Simulation summary

Co2NiIr2Al5 (P-1), P-1 order by MACE-MPA-0 (machine-learned potential) => K0 203 GPa
Hg2Mg3Te5 (I-4m2) by PBEsol (remark: doubtful) => average electronic part of the relative permittivity 9.158, long-wavelength index of refraction (isotropic average) 3.026
Al5N2P2Sb (I-4m2) by PET-OMat-S (machine-learned potential) => K0 96 GPa
AlGa2Ni6 (C2/m) by WC (remark: doubtful: it includes the strain energy of another functional's geometry) => E_f -0.32 eV/atom
SnGeTe3 (P-31m), under biaxial strain of -2% in the (0001) plane by r2SCAN+rVV10 => calculated Eg 0.00 eV
Rh2B (Pnnm), at 4 GPa by WC => density of electronic states g(E) within roughly 0.2 eV on either side of the Fermi level 0.856 states/eV per atom
CuV (P4/mmm), lattice fixed to that of VPt by HSE06 => density of electronic states g(E) within roughly 0.2 eV on either side of the Fermi level 0.634 states/eV per atom, average Fermi velocity 5.551 10⁵ m/s
Hf2Nb2S7Te (Pm) by rVV10 => lowest ω_opt(Γ) (< 0 if imaginary) 18.20 cm^-1
AgCo4Ru3 (Cm) by PBEsol => volume per atom 12.4 Å^3/atom
wurtzite ZnS (P6_3mc), under biaxial strain of -3% in the (11-20) plane by PBEsol (remark: without LO-TO splitting) => highest phonon wavenumber at q = 0 (without LO–TO splitting) 359 cm^-1 [experiment: unstrained ZnS (F-43m): highest zone-centre phonon = 277 cm⁻¹ (Raman scattering at room temperature)]
SnSi2 (Pmna), [010] axis strained uniaxially by +2% by HSE06 => density of electronic states g(E) within roughly 0.4 eV on either side of the Fermi level 0.088 states/eV per atom
KOsOBr4 (C2/m), -2.4% uniaxial strain along [001] by rev-vdW-DF2 => volume per atom 24.8 Å^3/atom
Hf2Sn2S7Se (P3m1) by rVV10 => effective mass of electrons 0.54 m_0
LaLuAl2O6 (P-3m1) by r2SCAN (remark: doubtful: it includes the strain energy of another functional's geometry) => E_f -3.45 eV/atom
Cr3TiC2N2 (C2/m) by r2SCAN => E_f -0.45 eV/atom
SnLa2MgO6 (R-3) by PBEsol (remark: doubtful) => reciprocal of the direction-averaged inverse hole effective mass 1.688 m_0